- ordered ZnS0.75Se0.25 in Pm, uniaxial strain ε = +1.5% along [001]: mBJ harmonic average of the effective mass of holes over crystal directions 0.586 mₑ
- Mg5ZnS6 in C2/m, uniaxial strain ε = +1% along [100]: WC V/N 17.6 A^3/atom
- Al4P3As in R3m, -1% uniaxial strain along [11-20]: GGA-PBEsol lattice constant c 76.66 Å, ρ_calc 2.732 g/cc, mean distance to the closest neighbouring atom 2.376 Å, shortest Al nearest-neighbour distance 2.368 Å, longest center-to-vertex distance in the Al coordination polyhedron 2.453 Å, mean transverse normal strain 0.260 %
- delta-tungsten mononitride in P-6m2, -0.75% (0001) biaxial strain: GGA-PBEsol V/N 10.0 A^3/atom [measured: unstrained WN (P-6m2): volume = 10.23 Å³/atom (diffraction)]